First-principles data

Q: What does HSE06 hybrid DFT give for Cs2NaInI6 (Fm-3m)?
A: The calculated energy band gap is 1.6 eV.

Q: What does r2SCAN meta-GGA give for CaFe2Ge2 (calcium iron germanide) (C2/m, no. 12)?
A: The mean atomic volume is 17 Å³/atom.

Task: estimate the r2SCAN+rVV10 result for TlInP2S6 (P-31c).
Answer: net spin moment 0.0 μB/atom

Task: estimate the r2SCAN+rVV10 result for FeOBr (P21/c, no. 14).
Answer: net spin moment 0.0 μB/atom

Q: What does HSE06 hybrid DFT give for KSiBO4 (P31c, no. 159)?
A: The calculated energy band gap is 7.3 eV.

Task: estimate the PBE0 result for Hf2SiO6 (I-42m, no. 121).
Answer: E_f -3.2 eV/atom

Task: estimate the HSEsol result for LiSbSe2 (P-3m1, no. 164).
Answer: mean atomic volume 22 Å³/atom

Q: What does r2SCAN+rVV10 give for KPd2O3 (potassium palladium oxide) (R-3m, no. 166)?
A: The net spin moment is 0.0 μB/atom.

Task: estimate the r2SCAN meta-GGA result for AgTcO4 (silver technetium oxide) (I41/amd, no. 141).
Answer: E_f -1.2 eV/atom

Q: What does r2SCAN meta-GGA give for YCu3S3 (yttrium copper sulfide) (R-3, no. 148)?
A: The net spin moment is 0.0 μB/atom.

Q: What does DFT (PBE) give for Ni3Ta3BP2 (P-62m, no. 189)?
A: The net spin moment is 0.0 μB/atom.

Task: estimate the r2SCAN+rVV10 result for Ga2ZrBr6 (gallium zirconium bromide) (P21/c, no. 14).
Answer: net spin moment 0.0 μB/atom

Q: What does r2SCAN+rVV10 give for AcF3 (P63/m)?
A: The calculated energy band gap is 7.8 eV.

Task: estimate the r2SCAN meta-GGA result for Li3Ru6Zn2P6 (lithium ruthenium zinc phosphide) (I4mm, no. 107).
Answer: ρ_calc 6.29 g/cc, energy relative to competing phases 30 meV per atom, cohesive energy Ec 4.51 eV/atom and density of states at the Fermi level 0.40 per eV per atom

Q: What does HSE06 hybrid DFT give for Na2Pd2PtS4 (Immm)?
A: The calculated Eg (direct) is 1.97 eV.

Measurements on Al2O3 (R-3c) find a volume of 8.50 Å³/atom (diffraction).
Task: estimate the r2SCAN+D4 result for Al2O3 (aluminum oxide) (Cmc21, no. 36).
Answer: mean atomic volume 13 Å³/atom